First-principles data

r2SCAN+D4 run on H3IO2 in P1 finished: mass density = 2.98 g/cm3, energy above the convex hull of competing phases = 60 meV atom⁻¹
r²SCAN run on Ta5Nb7Re4Os4 in Pmmm finished: magnetic moment per atom = 0.0 μB per atom
r²SCAN run on ZnK2SiTe4 in I-4 finished: average volume per atom = 35 A^3/atom
r²SCAN run on Pt2RuHf in P4/mmm finished: mass density = 17.80 g/cm3, energy of cohesion = 6.88 eV per atom, electronic DOS g(EF) = 0.59 per eV per atom
r²SCAN run on SnPdTh in P63mc finished: mass density = 9.90 g/cm3, energy above the convex hull of competing phases = 32 meV atom⁻¹, energy of cohesion = 5.35 eV per atom
r²SCAN run on Sc4H7 in P-43m finished: average volume per atom = 10 A^3/atom
LDA run on C15 Be2Ti, compare: elements finished: volume V calculated within the local density approximation (LDA) = 10.44 A^3/atom, E_form calculated within the LDA = -0.161 eV per atom, highest LDA on-site magnetic moment = 0.58 μ_B
r²SCAN run on TiY2B4N in P63/mmc finished: formation enthalpy = -1.0 eV per atom
r²SCAN run on CsCl-type ZrN finished: formation enthalpy = -1.0 eV per atom [observed: ZrN (Fm-3m): formation enthalpy -364.91 kJ/mol (298 K)]
r2SCAN+rVV10 run on Ni3Te2O6Br2 in R-3m finished: calculated bandgap energy = 1.8 eV
PBE run on V2CsSe4 in P-1 finished: average volume per atom = 27 A^3/atom
PBE run on Al6Pd3Ce in P6/mmm finished: calculated bandgap energy = 0.0 eV
r2SCAN+rVV10 run on Cu3PS4 in I-42m finished: magnetic moment per atom = 0.0 μB per atom
r²SCAN run on GaCsF3 in Fm-3m finished: average volume per atom = 18 A^3/atom
PBE run on SrI2 in Fm-3m finished: formation enthalpy = -1.7 eV per atom [observed: SrI2 (SrI2 type): formation enthalpy -561 kJ/mol]
PBE run on CeMnO3 in Pnma finished: average volume per atom = 12 A^3/atom
r²SCAN run on AlMg2RbSe4 in I-42m finished: formation enthalpy = -1.3 eV per atom
r2SCAN+rVV10 run on Th2AsTeCl3 in Cmcm finished: average volume per atom = 26 A^3/atom
G0W0 with the Bethe-Salpeter equation (from r2SCAN) run on Ti2LaKO6 in P4/mmm finished: lowest G₀W₀-BSE excitation energy at Q = 0 = 3.56 eV, calculated binding energy of the exciton associated with the optical gap = 0.22 eV
r²SCAN run on HfCs2O3 in Cmcm finished: mass density = 6.33 g/cm3, energy above the convex hull of competing phases = -77 meV atom⁻¹, energy of cohesion = 5.40 eV per atom
PBE run on ZnSrSb2 in Pnma finished: average volume per atom = 28 A^3/atom [observed: volume 28.08 Å³/atom (diffraction)]
r²SCAN run on AgMg8Gd in C2/m finished: largest local moment = 7.39 μ_B, saturation magnetization = 0.00 T, magnitude of the spin polarization at the Fermi level = 0.0 %, E(lowest non-FM order) − E(FM) = -7 meV per magnetic atom
r²SCAN run on NaOsO3 in R-3 finished: calculated bandgap energy = 1.0 eV [observed: NaOsO3 (Pnma): band gap 0.1 eV (extrapolated to 0 K, by optical conductivity)]
r²SCAN run on TlBaLaI6 in P312 finished: average volume per atom = 60 A^3/atom